Calculated properties

## Al4PAs2Sb (space group Pm, No. 6), +1.6% uniaxial strain along [001]
HSE06 hybrid DFT results
calculated band gap: 1.34 eV

## Ta2Zr3C5 (space group P-6m2, No. 187)
GGA-PBE results
calculated band gap: 0.00 eV

## Mg2Hg2Se3Te (space group P3m1, No. 156)
PBE0 results
calculated band gap: 1.44 eV

## PbBr2 (space group P42/mnm, No. 136)
HSE06@PBE results
calculated band gap: 3.26 eV
experiment: PbBr2 (Pnma): band gap = 4.1 eV (8 K, two-photon excitation spectroscopy)

## In4PAsSb2 (space group P3m1, No. 156), -2.25% biaxial strain in the (0001) plane
revPBE results
calculated band gap: 0.00 eV

## Ga3Al2P5 (space group I-4m2, No. 119), on the lattice of Ga3Al2As5
DFT-LDA results
calculated band gap: 0.88 eV

## CdZnO2 (space group P3m1, No. 156)
HSE06 hybrid DFT results
calculated band gap: 1.49 eV

## Au3Bi3In2Sn (space group P3m1, No. 156), +3% biaxial strain in the (0001) plane, other dimensions held
GGA-PBE results
calculated band gap: 0.00 eV

## ScAlO3 (space group R3m, No. 160)
DFT-LDA results
calculated band gap: 2.65 eV

## wurtzite InSb (space group P63mc), +1.6% uniaxial strain along [1-100], other dimensions held
GGA-PBE results
calculated band gap: 0.00 eV
experiment: unstrained InSb (sphalerite, F-43m): band gap = 0.17 eV (300 K, direct)

## CrHf4NbN6 (space group P-3m1, No. 164), +1.2% uniaxial strain along [0001]
HSEsol results
calculated band gap: 0.00 eV

## B11 ZrAg, -1.5% biaxial strain in the (100) plane
r2SCAN+rVV10 results
calculated band gap: 0.00 eV

## SnSi11 (space group C2)
GW (G0W0 from PBE) results
calculated band gap: 0.99 eV

## InGaNSb (space group P3m1, No. 156)
DFT-LDA results
calculated band gap: 0.00 eV

## InGa3N4 (space group Cm, No. 8)
revPBE results
calculated band gap: 0.83 eV
experiment: In0.25Ga0.75N (alloy, wurtzite, P63mc): band gap = 2.71 eV (film, spectroscopic ellipsometry)

## YNbO4 (space group P21)
r2SCAN meta-GGA results
calculated band gap: 3.04 eV
experiment: YNbO4 (monoclinic fergusonite, C2/c): band gap = 4.55 eV (powder, UV-vis diffuse reflectance)

## FeBiCl (space group Pmn21, No. 31)
GGA-PBE results
calculated band gap: 0.00 eV

## PtPd2NiSi2 (space group P-4m2), +0.75% biaxial strain in the (100) plane
GGA-PBEsol results
calculated band gap: 0.00 eV

## rock-salt AlN, -1% biaxial strain in the (111) plane
GW (G0W0 from PBE) results
calculated band gap: 6.21 eV
experiment: unstrained AlN (phase not stated): band gap = 6.2 eV (298 K, second group's measurement, ±0.1 eV, optical absorption)

## W4S7Se (space group Pm), -0.8% biaxial strain in the (001) plane
GFN1-xTB (tight binding) results
calculated band gap: 1.74 eV

## niccolite (NiAs)
r2SCAN+rVV10 results
calculated band gap: 0.00 eV
experiment: band gap = 0 eV (niccolite, metallic, no gap)

## SnGeO4 (space group P321, No. 150), at 1 GPa
PBE0@PBE results
calculated band gap: 4.71 eV

## Au4CuAgSn6 (space group P3m1, No. 156), +0.5% uniaxial strain along [0001]
revPBE results
calculated band gap: 0.00 eV

## wolframite NiWO4, +3% uniaxial strain along [100]
r2SCAN+rVV10 results
remark: not the ground state
calculated band gap: 1.76 eV
experiment: unstrained NiWO4 (monoclinic wolframite, P2/c): band gap = 3.0 eV (powder, 300 K, optical absorption)